Simulation summary

r2SCAN run on potassium niobium selenide KNbSe3 in Pna21 finished: net moment = 0.00 μB per atom
PBE run on nickel beryllium boride Ni2Be3B2 in C2/c finished: net moment = 0.00 μB per atom
r2SCAN+D4 run on antimony sulfoiodide (SbSI) in P21/m finished: net moment = 0.00 μB per atom
r2SCAN run on sodium iron chromium sulfide Na2FeCrS4 in P2/c finished: computed band gap = 0.91 eV
r2SCAN+rVV10 run on strontium magnesium phosphide Sr2MgP2 in Cmc21 finished: density = 3.26 g/cm³, energy above competing phases = -26 meV/atom, cohesive energy = 3.80 eV/atom
r2SCAN+rVV10 run on gadolinium copper antimonide Gd2CuSb4 in P-4m2 finished: computed band gap = 0.00 eV
PBE run on alpha-MnSe in Fm-3m finished: net moment = 0.00 μB per atom
r2SCAN run on bismuthinite (Bi2S3) in Pnma finished: electronic permittivity by r2SCAN = 11.89 [measured: electronic permittivity = 10.9 (orthorhombic)]
r2SCAN run on manganese chromium vanadium sulfide MnCr4VS8 in P2/m finished: net moment = 0.00 μB per atom
r2SCAN+U run on nickel manganese fluoride Ni2Mn3F10 in C2/m (remark: the magnetic order is undecided) finished: net moment = 0.00 μB per atom
r2SCAN+rVV10 run on gadolinium manganese iodide Gd2Mn2I in Cmcm finished: net moment = 0.00 μB per atom
r2SCAN0 run on double perovskite cesium sodium lanthanum chloride finished: net moment = 0.00 μB per atom
r2SCAN run on copper manganese fluoride CuMn2F6 in C2/m finished: density = 4.37 g/cm³, cohesive energy = 4.23 eV/atom
PBE run on In6Ge2OsO8 in Fm-3m finished: net moment = 0.00 μB per atom
r2SCAN+U run on Mg2CrP2O8 in P21/c finished: energy of formation = -2.71 eV per atom
r2SCAN run on barium gold arsenide Ba2AuAs in Cmcm finished: energy of formation = -1.04 eV per atom
r2SCAN run on barium chromium nitride Ba3Cr3N8 in Cmm2 finished: energy of formation = -0.67 eV per atom
PBEsol run on lead molybdenum fluoride Pb3Mo2F12 in P-6 finished: volume = 18.4 Å³ per atom
r2SCAN run on uranium rhodium silicide URhSi in P-62m (remark: the magnetic order is undecided) finished: net moment = 0.00 μB per atom [measured: URhSi (Pnma): saturation moment per atom = 0.1667 μB (single crystal, 1.5 K, magnetization)]
GW (G0W0@r2SCAN) run on Na5VO8S in P21, start: r²SCAN finished: computed band gap = 7.49 eV
r2SCAN run on Lu-Ni compound LuNi in Cmcm finished: density = 10.54 g/cm³, energy above competing phases = -47 meV/atom, cohesive energy = 4.94 eV/atom, states at Fermi level = 0.63 per eV per atom
r2SCAN+U run on iron niobium iodide FeNbI6 in C2 finished: computed band gap = 0.39 eV
DD-r2SCANH with spin-orbit coupling run on Tl4Na2SCl4 in P4/mnc finished: computed band gap = 2.27 eV
r2SCAN run on uranium neptunium aluminum boride UNpAlB6 in Pbam finished: energy of formation = -0.49 eV per atom
r2SCAN run on SrCu2O2 in I41/amd finished: density = 5.62 g/cm³, energy above competing phases = 22 meV/atom, cohesive energy = 4.58 eV/atom [measured: density = 5.54 g/cm³ (single crystal, X-ray density, X-ray diffraction)]
G0W0@r2SCAN run on Ba2MgMoO6 in Fm-3m, gap: G0W0 finished: computed least direct gap by G0W0, before the exciton = 3.86 eV
HSE06, on r2SCAN+rVV10's cells run on Nowotny–Juza lithium zinc nitride finished: change in the HSE06 band gap for 1% of stretch in the plane = -128 meV
r2SCAN run on LiCrF4 in P3 finished: volume = 10.4 Å³ per atom
HSEsol run on Ag2SnTe2 in P4/nmm finished: density = 7.73 g/cm³, energy above competing phases = 17 meV/atom
r2SCAN+rVV10 run on InRbTeSe in Imm2 finished: density = 4.99 g/cm³, energy above competing phases = 56 meV/atom, cohesive energy = 3.12 eV/atom
r2SCAN+rVV10 run on lead cadmium selenide PbCdSe2 in P63mc, non-spin-polarized finished: volume = 29.3 Å³ per atom
PBE run on Heusler AlZrCu2 in Fm-3m finished: density = 6.67 g/cm³, energy above competing phases = -4 meV/atom, cohesive energy = 4.54 eV/atom, states at Fermi level = 0.33 per eV per atom